Calculated properties

1. V2RuPt [Pmmm], periodic 4/4 multilayer: SCAN+rVV10 (remark: doubtful: it includes the strain energy of another functional's geometry) formation enthalpy -0.49 eV/atom
2. Pt10SnPb [Pmma], periodic 2/2 multilayer: r2SCAN meta-GGA formation enthalpy -0.13 eV/atom
3. Sc2Mn2CoAl [C2/m]: r2SCAN meta-GGA total magnetic moment per atom 0.76 Bohr magnetons per atom
4. InAg3Sb [Pmmn]: PET-OMAD-S (machine-learned potential) bulk modulus B_0 77 GPa
5. CrB [Cmcm]: r2SCAN meta-GGA DOS within ~0.4 eV of E_F 0.631 states/eV per atom
6. Sr2MgGa7 [P-4m2]: r2SCAN meta-GGA calculated E_g 0.00 eV
7. HfNiGe [P-6m2]: r2SCAN meta-GGA D_calc 11.27 g/cm3, average nearest-neighbour interatomic distance 2.505 Å, lattice constant a 4.050 Å, lattice constant c 3.214 Å, average distance between Hf and its 14 nearest neighbours 2.891 Å
8. AgAl2S3Br [Cm]: PET-OMAD-S (machine-learned potential) Debye temperature Θ_D from the average sound velocity 250.8 K
9. Cu3Au-type MnNi3: DFT (PBEsol) DOS within ~0.4 eV of E_F 1.146 states/eV per atom, spin polarisation near the Fermi level 18.42 %, largest local spin magnetic moment μ_spin 3.063 μ_B, spin-orbit-induced magnetic anisotropy energy (positive for an easy axis) 0.000 meV/atom, magneto-crystalline anisotropy energy (MAE) per volume (positive values favour an easy axis) 0.000 MJ/m³, orbital moment of the most magnetic element 0.018 μ_B [lab value: ordered moment 3.2 μB (for Mn, ordered alloy), magnetic anisotropy constant 0.03 MJ/m³ (L1_2)]
10. Cu3Au-type TiIr3: r2SCAN meta-GGA volume 14.3 Å³ per atom [lab value: volume 14.21 Å³/atom (diffraction)]
11. Lu4Sb2BiAs [R-3m], periodic 1/1 multilayer: DFT (PBEsol) DOS within ~0.4 eV of E_F 0.184 states/eV per atom
12. NbCrB3 [C2/m], periodic 2/2 multilayer: r2SCAN meta-GGA calculated E_g 0.00 eV
13. V6PdPt [P-4m2], 2 + 2 superlattice: GAM volume 14.0 Å³ per atom
14. Zr3Au2In [P4/mmm]: r2SCAN meta-GGA lattice constant a 3.142 Å, lattice constant c 12.37 Å, D_calc 10.64 g/cm3, average nearest-neighbour interatomic distance 3.000 Å, average distance between Au and its 12 nearest neighbours 3.032 Å
15. HfZrCuAgSn4 [Pmm2], 1 + 1 superlattice: DFT (PBEsol) formation enthalpy -0.32 eV/atom
16. Li3AgH4Se2S2 [P1], periodic 1/1 multilayer: DFT (PBEsol) effective mass of electrons 0.39 mₑ
17. Rb2Al2BiAsH2 [Pm], periodic 3/3 multilayer: HSE06 hybrid DFT D_calc 4.064 g/cm3, average nearest-neighbour interatomic distance 2.178 Å, lattice constant a 7.015 Å, lattice parameter b 12.90 Å, lattice constant c 7.388 Å, ∠(a, c) of the conventional cell 110.5 °
18. NaSrSb [F-43m]: DFT (PBEsol) (remark: doubtful) hole effective mass (harmonic mean over directions) 3.435 mₑ
19. Zn2Cd2SeTe3 [R3m], 4 + 4 superlattice: DFT (PBEsol) median optical excitation energy 4.166 eV
20. TaTiCo2 [P4/mmm], 1 + 1 superlattice: MACE-MPA-0 (machine-learned potential) formation enthalpy -0.24 eV/atom
21. TiVB2 [Amm2], periodic 3/3 multilayer: r2SCAN meta-GGA volume 9.8 Å³ per atom
22. Sr4CdInSi2 [Pmm2], 1 + 1 superlattice: revTPSS formation enthalpy -0.39 eV/atom
23. W2Ag2CuAl3 [P4mm]: PET-MAD-S 1.6 (machine-learned potential) modulus of rigidity (Hill average) 56.87 GPa, Young's modulus (Voigt–Reuss–Hill average) 152.8 GPa, elastic tensor component C11 228.0 GPa, elastic tensor component C12 162.5 GPa, elastic tensor component C13 111.7 GPa, elastic tensor component C33 239.2 GPa
24. 3R-NbSe2: HSE12 calculated E_g 0.00 eV [lab value: NbSe2 (P63/mmc): band gap 0 eV (a metal, no gap)]